DFT results

MgZn3O4 (space group P3m1)
functional: HSE06@PBE
theoretical E$_{g}$: 2.80 eV
measured: Mg0.25Zn0.75O (alloy, wurtzite, P63mc): band gap = 3.8 eV (film, 300 K, optical absorption)